Within r2SCAN, with faces that a learned potential relaxed and DFT didn't, CaZnOSe [P63mc] (face: (1 0 4)) is found to have a formation energy of a 5 nm nanoparticle from MLIP-relaxed slabs (no DFT relaxation) of -1.881 eV per atom.
Within r2SCAN, PrNi₄In [F4̄3m, no. 216] is found to have a volume of 14.9 A^3/atom.
Ba₅Ta₂O₁₀ [C2, no. 5] was studied in a learned potential, where its energy above this crystal of the lowest-lying other polymorph found in a search (ML potential only, both structures optimized) equals -2 meV/atom.
Within PBE, Pt₃TlGa₂ [P6/mmm, no. 191] is found to have a D_calc of 13.82 g/cm^3, a formation energy ΔEcp relative to the most competing phases of 134 meV/atom, a cohesive energy Ec of 4.33 eV per atom and a N(EF) of 0.43 per eV per atom.
Within r2SCAN, HfPd₃ [P6₃/mmc, no. 194] is found to have a magnetic moment per atom of 0.00 μ_B/atom.
Within PBE, Rh₆PbP₄ [P6̄m2, no. 187] is found to have a D_calc of 9.81 g/cm^3, a formation energy ΔEcp relative to the most competing phases of 101 meV/atom, a cohesive energy Ec of 5.24 eV per atom and a N(EF) of 0.58 per eV per atom.
The (101) surface of RuRhAs2 [Pmn21] was studied in RPBE, where its adsorption energy of atomic hydrogen at the GGA-RPBE level equals -0.07 eV, its adsorption energy of CH₃ calculated with the RPBE functional equals 0.79 eV and its difference in adsorption energy (H minus CH₃) calculated with the RPBE functional equals -0.86 eV.
NaLiMg₂Cl₆ [C2/m, no. 12] (gap: HSE06, wavelength: 589, thickness: 500) was studied in r2SCAN with independent particles and HSE06's gap, where its variation of the optical absorption onset with polarisation equals 0.13 eV, its linear absorption coefficient at a wavelength of 589 nm equals 0.00 per μm, its ion-clamped dielectric constant within the independent-particle approximation (IPA) equals 2.75 and its Abbe number Vd equals 52.4.
A (0 0 1) slab of CsCaNi₄As₄ [P4/mmm, no. 123] (treated as non-magnetic) was studied in PBE, where its surface formation energy equals 0.24 J m⁻².
A (0001) slab of ilmenite potassium metaantimonate was studied in r2SCAN+rVV10, where its ionization energy (IE) calculated with a semilocal XC functional equals 4.25 eV and its semi-local DFT electron affinity (EA) equals 0.90 eV.
Within r2SCAN, Hf2BBi2 [P-3m1] is found to have a volume of 23.9 A^3/atom.
Within VASP (PBE+U), the Ca defect in 4e17 cm⁻³ doped Ga₂₀In₁₆N₃₆ of thickness 800 nm is found to have an Et − Ev of 0.4694 eV, a log10(τ_SRH) of -5.68 s, an OCV of 1.44 V, a η of 20.1 % and a log10 of the dark current density of -24.8 A/cm².
Within Quantum ESPRESSO (PBE, equivalent core), H2N–Si–CH2–Si(CH2)–H dimers is found to have a 2p core-level shift (CLS) of the left silicon atom of 0.98 eV and a Si 2p binding energy shift of the right atom of 0.59 eV.
Within r2SCAN+rVV10, RhPdAs [Pnma, no. 62] is found to have a D_calc of 10.59 g/cm^3, a formation energy ΔEcp relative to the most competing phases of -40 meV/atom, a cohesive energy Ec of 4.95 eV per atom and a N(EF) of 0.19 per eV per atom.
La on 3-plane ZnSe on InP(110) was studied in our DFT code (LDA), where its n-type Schottky barrier height equals 0.559 eV and its work of separation equals 1.06 J m⁻².
Within r2SCAN, a (0 0 1) slab of BaSrPa₂Ir₄ [P2₁/m, no. 11] is found to have a surface formation energy of 0.27 J m⁻².
ZrGeP [P4/nmm, no. 129] was studied in r2SCAN, where its volume equals 18.0 A^3/atom.
Within r2SCAN, ZnP2H2 [P1] is found to have a heat of formation of -0.15 eV per atom.
Within r2SCAN+rVV10, niobium oxide phosphate [P4/n, no. 85] is found to have a volume of 11.8 A^3/atom. When it is measured, the volume is 11.97 Å³/atom (298 K, diffraction).
Within our DFT code (r2SCAN), GaAs doped to 10^16.4 cm⁻³ with germanium, grown at 550 °C in 10^−3.5 bar of hydrogen with the anion chemical potential a fraction 0.8 of the way from the anion-poor to the anion-rich limit, and subsequently annealed at 350 °C is found to have a log10 of the p-type carrier density in 1/cm³ of 7.925, a log10 of the compensating charge concentration in cm⁻³ of 16.38, a log10 dopant solubility [cm^-3] of 18.80 and a dopant chemical potential relative to saturation of -0.459 eV.
Within our DFT code (r2SCAN), CuGaO2, doped with 10^20.3 cm⁻³ Mg, grown at 910 °C with anion share 0.7 and copper share 1 and 10^0 bar of hydrogen, annealed at 600 °C (remark: hydrogen from H2 or its compound with the anion, whichever gives it the lower chemical potential) is found to have a log10 of the compensating charge concentration in cm⁻³ of 14.65 and a dopant chemical potential relative to saturation of -0.616 eV.
Within r2SCAN, a (1 0 0) slab of CsNaPd₄Ge₄ [Pmc2₁, no. 26] is found to have a work function φ of 1.12 eV.
Within r2SCAN+rVV10, PbSiTeO₆ [P312, no. 149] is found to have a computed energy band gap of 2.93 eV.
A15 triniobium aluminide [Pm3̄n, no. 223] was studied in PBE, where its volume equals 17.5 A^3/atom.
CuI doped to 10^15.5 cm⁻³ with lithium and grown at 100 °C in 10^0 bar of hydrogen with the anion chemical potential a fraction 0.8 of the way from the anion-poor to the anion-rich limit was studied in HSE (33% exact exchange) with PBEsol spin-orbit and vibrational edge shifts (remark: hydrogen from H2 or its compound with the anion, whichever gives it the lower chemical potential), where its acceptor ionisation energy equals 0.150 eV.
Within PET-MAD, by classical dynamics, Li3(SO4)F [P4/nmm] (element: Li, temperature: 600, vacancies: 2) is found to have an Arrhenius barrier E_act for Li diffusion at a vacancy fraction of 2% on Li sites, by MD with a universal ML force field of 0.38 eV.
CsTc₂P₂ [I4/mmm, no. 139] (treated as non-magnetic) was studied in PBE, where its volume equals 23.0 A^3/atom.
CeCo₂Ge₂ [I4/mmm, no. 139] was studied in r2SCAN, where its magnetic moment per atom equals 0.20 μ_B/atom.
Within PBEsol, C-face 3C-SiC(111) terminated with 2/3 ML NC and 1/3 ML P under +3% strain (remark: counted from the hydrogen-terminated face) is found to have a surface stress change Δτ of -5.09 N/m.
Within r2SCAN+rVV10, Zr₂ReRh [Fm3̄m, no. 225] is found to have a heat of formation of -0.60 eV per atom.
Within our DFT code (PBE, five facets), the CoGa (B₂) phase at Ga richness 0.8 is found to have an A_{100}/A_total of 28.6 %, an exposure percentage of the dominant crystal planes of 42.0 %, an average WF of 4.49 eV and a mean surface stress τ of 2.50 N/m.
CsK₂BN₂ [I4/mmm, no. 139] was studied in HSE06, where its computed energy band gap equals 3.09 eV.